CoCuAl2 (P4/mmm); revPBE; calculated energy gap: 0.00 eV
Al4P3As (P-4m2), +2.25% biaxial strain in the (001) plane; AM05; calculated energy gap: 1.29 eV
ordered CdS0.5Se0.5, two-dimensional crystal; LAK; calculated energy gap: 0.82 eV
Zn8S2Se3Te3 (Pm), -1.5% biaxial strain in the (001) plane; GLLB-SC; calculated energy gap: 0.96 eV
KFeSSe (Cc); DFT (PBE) (remark: not the ground state); calculated energy gap: 0.00 eV
trigonal Sc2CS (P3m1), -1.5% isotropic strain within the (0001) plane; DFT (PBE); calculated energy gap: 1.21 eV
rock-salt PbTe; HSE06 hybrid DFT; calculated energy gap: 1.12 eV [measured: band gap 0.31 eV (direct)]
In2Al2NAs3 (Pm); WC; calculated energy gap: 0.00 eV
orthorhombic Fe3Ni3AlSb (Amm2), +1.5% equibiaxial strain in (001), other strain components zero; DFT (PBEsol); calculated energy gap: 0.00 eV
WMo3S8 (Imm2), -0.75% uniaxial strain along [100]; GFN1-xTB (tight binding); calculated energy gap: 1.56 eV
Sn3PO4F3 (R3); PBE0@PBE; calculated energy gap: 5.53 eV [measured: band gap 4.31 eV (powder, 295 K, diffuse reflectance)]
monoclinic ordered Hf0.5Zr0.5S2 (P2/m), sheared by +2.25% between the [010] and [100] axes; GW (G0W0@PBE); calculated energy gap: 1.53 eV
trigonal W2MoS6 (P3m1); GW (G0W0@PBE); calculated energy gap: 1.44 eV
orthorhombic TiTaC2 (Pmmn), +2.4% [100] uniaxial strain, lateral dimensions fixed; WC; calculated energy gap: 0.00 eV
hexagonal La2O3 (P6/mmm), initial structure: P-62m; GW (G0W0@PBE); calculated energy gap: 2.67 eV [measured: La2O3 (P-3m1): band gap 5.4 eV (single crystal, optical absorption edge)]
Ge; LAK; calculated energy gap: 0.18 eV